DFT-PBEsol run on BaEuIr2Ge6 in Amm2, #38 (remark: without LO-TO splitting) finished: highest zone-center phonon = 258 cm-1
DFT-PBEsol run on Cd2SeTe in I-42d, #122, P = 1.5 GPa (remark: without LO-TO splitting) finished: highest zone-center phonon = 192 cm-1
PET-OMat-S (machine-learned potential) run on Ni5Cu in P4/mmm, on the lattice of Ni5Ag (remark: without LO-TO splitting) finished: highest zone-center phonon = 240 cm-1
rVV10 run on Nb4Si3GeTe4 in I-42m, #121 (remark: without LO-TO splitting) finished: highest zone-center phonon = 391 cm-1
r2SCAN+D3(BJ) run on AsFCl2 in Cm, #8, P = 1.5 GPa (remark: doubtful: it relaxed to a cell whose proportions differ from the given one's by over 8%; without LO-TO splitting) finished: highest zone-center phonon = 566 cm-1
DFT-PBEsol run on ε-Mn4N, P = 3 GPa (remark: without LO-TO splitting) finished: highest zone-center phonon = 667 cm-1
PET-OMAD-S (machine-learned potential) run on VW2CN2 in C2, #5, P = 10 GPa (remark: without LO-TO splitting) finished: highest zone-center phonon = 759 cm-1
DFT-PBEsol run on WAlB4 in P6/mmm, #191 (remark: without LO-TO splitting) finished: highest zone-center phonon = 903 cm-1
BLYP+D3(BJ) run on BiAsSe3 in R3m, #160, P = 3 GPa (remark: without LO-TO splitting) finished: highest zone-center phonon = 225 cm-1
hybrid DFT (HSE06) run on LiCuSc2S4 in I-42m, on the lattice of LiCuSc2Se4 (remark: without LO-TO splitting) finished: highest zone-center phonon = 308 cm-1
DFT (r2SCAN) run on scheelite HfGeO4, +2.4% (001) biaxial strain (remark: without LO-TO splitting) finished: highest zone-center phonon = 761 cm-1
DFT (r2SCAN) run on SrVF6 in R-3m, +2% biaxial strain in the (11-20) plane, other dimensions held (remark: doubtful: the cells may differ in a second way, such as a distortion that only some of them made, so their differences needn't come from the stated change; without LO-TO splitting) finished: highest zone-center phonon = 621 cm-1
DFT-PBEsol run on ε-Ag3Sn in Pmmn, #59, +2% (001) biaxial strain (remark: without LO-TO splitting) finished: highest zone-center phonon = 150 cm-1
DFT-PBEsol run on VCrIr3Mn3 in P-6m2 (remark: without LO-TO splitting) finished: highest zone-center phonon = 294 cm-1
DFT-PBEsol run on TaV5Rh2 in P-4m2, #115 (remark: without LO-TO splitting) finished: highest zone-center phonon = 345 cm-1
DFT-PBEsol run on Hf4Si2CN in P-3m1, #164 (remark: without LO-TO splitting) finished: highest zone-center phonon = 605 cm-1
rev-vdW-DF2 run on TlCl2Br in Cm (remark: without LO-TO splitting) finished: highest zone-center phonon = 226 cm-1
DFT-PBEsol run on In4BSb5 in Imm2, #44, +0.5% (001) biaxial strain (remark: without LO-TO splitting) finished: highest zone-center phonon = 523 cm-1
PET-OMAD-S+D3(BJ) (machine-learned potential) run on YHBrI in P6_3mc, #186, +2% strain applied along the [0001] axis (remark: without LO-TO splitting) finished: highest zone-center phonon = 1066 cm-1
rVV10 run on Cu2MoBr6 in R-3, #148 (remark: doubtful; without LO-TO splitting) finished: highest zone-center phonon = 208 cm-1
DFT-PBEsol run on Ir8PdPt in P4/m, #83 (remark: without LO-TO splitting) finished: highest zone-center phonon = 212 cm-1
PET-OMat-S (machine-learned potential) run on Au2AgCuIn2 in P-4m2 (remark: without LO-TO splitting) finished: highest zone-center phonon = 150 cm-1
DFT-PBEsol run on BeAg2TiS4 in I-42m, #121 (remark: without LO-TO splitting) finished: highest zone-center phonon = 478 cm-1
vdW-DF3-opt2 run on wurtzite CdO in P6_3mc, #186, +4.5% biaxial strain parallel to (10-10), zero out-of-plane strain (remark: without LO-TO splitting) finished: highest zone-center phonon = 387 cm-1 [measured: unstrained CdO (rocksalt, Fm-3m): highest zone-centre phonon = 262 cm⁻¹ (infrared measurements)]
DFT (r2SCAN) run on LaAlF6 in Fm-3m, #225 (remark: without LO-TO splitting) finished: highest zone-center phonon = 634 cm-1
MACE-MPA-0 (machine-learned potential) run on PdAg3 in I4/mmm, #139 (remark: without LO-TO splitting) finished: highest zone-center phonon = 163 cm-1
DFT-PBEsol run on Cu2Ir in Cmcm, #63 (remark: without LO-TO splitting) finished: highest zone-center phonon = 237 cm-1
DFT-PBEsol run on Y6MoO12 in R-3, #148, +4.5% [11-20]/[1-100] shear strain (remark: without LO-TO splitting) finished: highest zone-center phonon = 751 cm-1
MACE-MPA-0 (machine-learned potential) run on TiNi2Sn in Fm-3m (remark: without LO-TO splitting) finished: highest zone-center phonon = 202 cm-1
r2SCAN+D3(BJ)-ATM run on Ca3ZnO4 in Pm, #6 (remark: without LO-TO splitting) finished: highest zone-center phonon = 525 cm-1
Stillinger-Weber (force field) run on Cd6S2Se3Te in P3m1, #156 (remark: without LO-TO splitting) finished: highest zone-center phonon = 356 cm-1
DFT-PBEsol run on MgZn4SSe4 in R3m, at 1.5 GPa (remark: without LO-TO splitting) finished: highest zone-center phonon = 345 cm-1